Simulation summary

PET-OMat-S (machine-learned potential) run on Ba3In2Ge4 (C2/m) finished: shear modulus (Hill average) = 21.66 GPa, Young's modulus (Hill average) = 54.23 GPa, Poisson's ratio (Hill average) = 0.252, longitudinal speed of sound in a polycrystal = 3.386 km/s, transverse speed of sound in a polycrystal = 1.951 km/s, elastic Debye temperature = 207.1 K
SevenNet-0 (machine-learned potential) run on PdPtNi2Si4 (Pm) finished: shear modulus (Hill average) = 36.57 GPa, Young's modulus (Hill average) = 102.0 GPa, highest zone-centre vibration of the computed cell = 347.1 cm⁻¹, energy of mixing from PtNiSi2 and PdNiSi2 in the P21/m structure = 1.719 meV/atom, Poisson's ratio (Hill average) = 0.394, longitudinal speed of sound in a polycrystal = 5.116 km/s
optPBE-vdW run on Mg2ZnO3 (P2/m) finished: shear modulus (Hill average) = 98.33 GPa, Young's modulus (Hill average) = 244.2 GPa, Poisson's ratio (Hill average) = 0.241, longitudinal speed of sound in a polycrystal = 7.944 km/s, transverse speed of sound in a polycrystal = 4.638 km/s, elastic Debye temperature = 715.4 K
SevenNet-0 (machine-learned potential) run on PdAu5Cu8 (Cmmm) finished: shear modulus (Hill average) = 26.97 GPa, Young's modulus (Hill average) = 75.92 GPa, highest zone-centre vibration of the computed cell = 216.5 cm⁻¹, Poisson's ratio (Hill average) = 0.407, longitudinal speed of sound in a polycrystal = 3.621 km/s, transverse speed of sound in a polycrystal = 1.433 km/s
MACE-MPA-0 (machine-learned potential) run on La2YRhPd2Sn3 (Amm2) finished: shear modulus (Hill average) = 34.63 GPa, Young's modulus (Hill average) = 91.01 GPa, Poisson's ratio (Hill average) = 0.314, longitudinal speed of sound in a polycrystal = 3.959 km/s, transverse speed of sound in a polycrystal = 2.062 km/s, elastic Debye temperature = 239.7 K
PET-MAD-S 1.6 (machine-learned potential) run on NP-LaPdSn finished: shear modulus (Hill average) = 26.75 GPa, Young's modulus (Hill average) = 70.69 GPa, Poisson's ratio (Hill average) = 0.321, longitudinal speed of sound in a polycrystal = 3.517 km/s, transverse speed of sound in a polycrystal = 1.804 km/s, elastic Debye temperature = 207.1 K
MACE-MPA-0+D3(BJ) (machine-learned potential) run on ordered Mg0.4Zn0.6S0.8Se0.2 (Imm2) finished: shear modulus (Hill average) = 22.73 GPa, Young's modulus (Hill average) = 61.29 GPa, Poisson's ratio (Hill average) = 0.348, longitudinal speed of sound in a polycrystal = 5.262 km/s, transverse speed of sound in a polycrystal = 2.540 km/s, elastic Debye temperature = 306.6 K
PET-OMAD-S (machine-learned potential) run on Ba2YS3 (P-3m1) finished: shear modulus (Hill average) = 33.58 GPa, Young's modulus (Hill average) = 85.12 GPa, elastic constant C11 = 99.40 GPa, elastic constant C12 = 31.08 GPa, elastic constant C13 = 47.59 GPa, elastic constant C33 = 99.61 GPa
SOGGA run on chalcopyrite AgGaSe2 (I-42d) finished: shear modulus (Hill average) = 17.55 GPa, Young's modulus (Hill average) = 48.16 GPa, elastic constant C11 = 81.33 GPa, elastic constant C12 = 56.46 GPa, elastic constant C13 = 54.57 GPa, elastic constant C33 = 72.54 GPa [expt.: C11 80.1 GPa (inelastic neutron scattering), C12 51.6 GPa (inelastic neutron scattering), C13 52.6 GPa (inelastic neutron scattering), C33 70.7 GPa (inelastic neutron scattering)]
PET-OMat-S (machine-learned potential) run on Mn2NbGe (Ama2) finished: shear modulus (Hill average) = 55.98 GPa, Young's modulus (Hill average) = 145.1 GPa, highest zone-centre vibration of the computed cell = 299.8 cm⁻¹, energy of mixing from Mn3Ge and Nb3Ge in the Pm-3n structure = 24.35 meV/atom, Poisson's ratio (Hill average) = 0.296, longitudinal speed of sound in a polycrystal = 4.819 km/s
PET-OMat-S (machine-learned potential) run on PdAuAg4 (C2/m) finished: shear modulus (Hill average) = 29.19 GPa, Young's modulus (Hill average) = 80.08 GPa, Poisson's ratio (Hill average) = 0.372, longitudinal speed of sound in a polycrystal = 3.489 km/s, transverse speed of sound in a polycrystal = 1.576 km/s, elastic Debye temperature = 204.6 K
PBEsol run on AgGa2AsTe2 (I-4m2) (remark: doubtful: it relaxed to a cell whose proportions differ from the given one's by over 8%) finished: shear modulus (Hill average) = 21.25 GPa, Young's modulus (Hill average) = 56.53 GPa, elastic constant C11 = 86.94 GPa, elastic constant C12 = 31.23 GPa, elastic constant C13 = 45.72 GPa, elastic constant C33 = 80.32 GPa
PBEsol run on AgAu3In4O8 (R-3m) finished: shear modulus (Hill average) = 35.07 GPa, Young's modulus (Hill average) = 96.64 GPa, elastic constant C11 = 172.6 GPa, elastic constant C12 = 78.01 GPa, elastic constant C13 = 106.5 GPa, elastic constant C33 = 334.7 GPa
PET-MAD-S 1.6+D3(BJ) (machine-learned potential) run on Sr6SeTe5 (C2/m) finished: shear modulus (Hill average) = 23.71 GPa, Young's modulus (Hill average) = 58.80 GPa, Poisson's ratio (Hill average) = 0.240, longitudinal speed of sound in a polycrystal = 3.787 km/s, transverse speed of sound in a polycrystal = 2.215 km/s, elastic Debye temperature = 222.3 K
PBEsol run on Cu4CoSnSiS7 (P1) (remark: not the ground state) finished: shear modulus (Hill average) = 33.57 GPa, Young's modulus (Hill average) = 89.25 GPa, highest zone-centre vibration of the computed cell = 493.6 cm⁻¹, largest spin moment on one atom = 1.916 μB, energy of mixing from Cu4CoSi2S7 and Cu4CoSn2S7 in the C2 structure = 2.371 meV/atom, Poisson's ratio (Hill average) = 0.330
r2SCAN+rVV10 run on 2H-WS2 (P63/mmc) finished: shear modulus (Hill average) = 43.28 GPa, Young's modulus (Hill average) = 104.8 GPa, elastic constant C11 = 256.2 GPa, elastic constant C12 = 59.40 GPa, elastic constant C13 = 10.04 GPa, elastic constant C33 = 48.91 GPa [expt.: WS2 (P63/mmc): Young's modulus 302.4 GPa (monolayer)]
PET-OMAD-S+D3(BJ) (machine-learned potential) run on InAl5Se5S (Cm) finished: shear modulus (Hill average) = 21.03 GPa, Young's modulus (Hill average) = 53.33 GPa, highest zone-centre vibration of the computed cell = 452.3 cm⁻¹, Poisson's ratio (Hill average) = 0.268
PET-OMAD-S (machine-learned potential) run on PbGe4 (Imm2) finished: shear modulus (Hill average) = 26.89 GPa, Young's modulus (Hill average) = 68.63 GPa, highest zone-centre vibration of the computed cell = 262.6 cm⁻¹, Poisson's ratio (Hill average) = 0.276, longitudinal speed of sound in a polycrystal = 3.702 km/s, transverse speed of sound in a polycrystal = 2.059 km/s
PET-OMat-S (machine-learned potential) run on Mn2ZnC (R-3m) finished: shear modulus (Hill average) = 69.94 GPa, Young's modulus (Hill average) = 181.8 GPa, elastic constant C11 = 265.7 GPa, elastic constant C12 = 91.12 GPa, elastic constant C13 = 103.1 GPa, elastic constant C33 = 236.0 GPa
PBEsol run on Cu2HgGeSSe3 (Cm) finished: shear modulus (Hill average) = 24.92 GPa, Young's modulus (Hill average) = 66.72 GPa, Poisson's ratio (Hill average) = 0.339, longitudinal speed of sound in a polycrystal = 4.011 km/s, transverse speed of sound in a polycrystal = 1.981 km/s, elastic Debye temperature = 236.8 K
SevenNet-0 (machine-learned potential) run on LuScInF7 (Immm) finished: shear modulus (Hill average) = 31.24 GPa, Young's modulus (Hill average) = 81.73 GPa, highest zone-centre vibration of the computed cell = 531.0 cm⁻¹, energy of mixing from Sc2InF7 and Lu2InF7 in the Cmmm structure = -0.559 meV/atom, Poisson's ratio (Hill average) = 0.308, longitudinal speed of sound in a polycrystal = 4.787 km/s
PBEsol run on KNa2P (Pmmn) finished: shear modulus (Hill average) = 10.76 GPa, Young's modulus (Hill average) = 26.74 GPa, Poisson's ratio (Hill average) = 0.243, longitudinal speed of sound in a polycrystal = 4.257 km/s, transverse speed of sound in a polycrystal = 2.480 km/s
SevenNet-0 (machine-learned potential) run on ordered Sn4As3Se0.5S0.5 (Immm) finished: shear modulus (Hill average) = 27.26 GPa, Young's modulus (Hill average) = 68.67 GPa, highest zone-centre vibration of the computed cell = 138.4 cm⁻¹, energy of mixing from Sn4As3S and Sn4As3Se in the Cmmm structure = 0.787 meV/atom, Poisson's ratio (Hill average) = 0.259, longitudinal speed of sound in a polycrystal = 3.648 km/s
PET-OMAD-S (machine-learned potential) run on La2Zn2In (P4/mbm) finished: shear modulus (Hill average) = 24.82 GPa, Young's modulus (Hill average) = 65.11 GPa, elastic constant C11 = 90.44 GPa, elastic constant C12 = 30.89 GPa, elastic constant C13 = 47.77 GPa, elastic constant C33 = 85.66 GPa
MACE-MPA-0+D3(BJ) (machine-learned potential) run on Mg5HgO6 (C2/m) finished: shear modulus (Hill average) = 81.79 GPa, Young's modulus (Hill average) = 207.8 GPa, highest zone-centre vibration of the computed cell = 596.8 cm⁻¹, Poisson's ratio (Hill average) = 0.270, longitudinal speed of sound in a polycrystal = 6.760 km/s, transverse speed of sound in a polycrystal = 3.794 km/s
r²SCAN run on MgNiO3 (R-3) finished: shear modulus (Hill average) = 102.0 GPa, Young's modulus (Hill average) = 259.6 GPa, elastic constant C11 = 343.6 GPa, elastic constant C12 = 137.7 GPa, elastic constant C13 = 117.9 GPa, elastic constant C33 = 287.7 GPa
MACE-MPA-0 (machine-learned potential) run on Zr2TaWSi2 (Pmn21) finished: shear modulus (Hill average) = 107.3 GPa, Young's modulus (Hill average) = 270.9 GPa, highest zone-centre vibration of the computed cell = 371.6 cm⁻¹, Poisson's ratio (Hill average) = 0.262, longitudinal speed of sound in a polycrystal = 5.880 km/s, transverse speed of sound in a polycrystal = 3.340 km/s
PET-MAD-S 1.6 (machine-learned potential) run on GaAl2B2P4N (Imm2) finished: shear modulus (Hill average) = 78.36 GPa, Young's modulus (Hill average) = 191.2 GPa, highest zone-centre vibration of the computed cell = 833.3 cm⁻¹, energy of mixing from GaAl2B2N5 and GaAl2B2P5 in the Imm2 structure = 164.9 meV/atom, Poisson's ratio (Hill average) = 0.220, longitudinal speed of sound in a polycrystal = 8.258 km/s
SevenNet-0 (machine-learned potential) run on La3Ti2N6 (I4/mmm) finished: shear modulus (Hill average) = 53.62 GPa, Young's modulus (Hill average) = 143.5 GPa, elastic constant C11 = 212.9 GPa, elastic constant C12 = 147.2 GPa, elastic constant C13 = 88.27 GPa, elastic constant C33 = 257.2 GPa
PET-MAD-S 1.6 (machine-learned potential) run on ordered Sn0.5Ge0.25Si0.25 (I212121) finished: shear modulus (Hill average) = 30.66 GPa, Young's modulus (Hill average) = 77.28 GPa, Poisson's ratio (Hill average) = 0.260, Vickers hardness (empirical estimate) = 4.630 GPa
PBEsol run on MgHg4SeTe4 (Imm2) finished: shear modulus (Hill average) = 13.62 GPa, Young's modulus (Hill average) = 36.88 GPa, Poisson's ratio (Hill average) = 0.354, longitudinal speed of sound in a polycrystal = 2.905 km/s, transverse speed of sound in a polycrystal = 1.379 km/s, elastic Debye temperature = 144.2 K
PET-MAD-S 1.6 (machine-learned potential) run on Sr2Ir3CuGa4 (P-4m2) finished: shear modulus (Hill average) = 27.08 GPa, Young's modulus (Hill average) = 74.71 GPa, elastic constant C11 = 150.0 GPa, elastic constant C12 = 64.13 GPa, elastic constant C13 = 90.10 GPa, elastic constant C33 = 146.7 GPa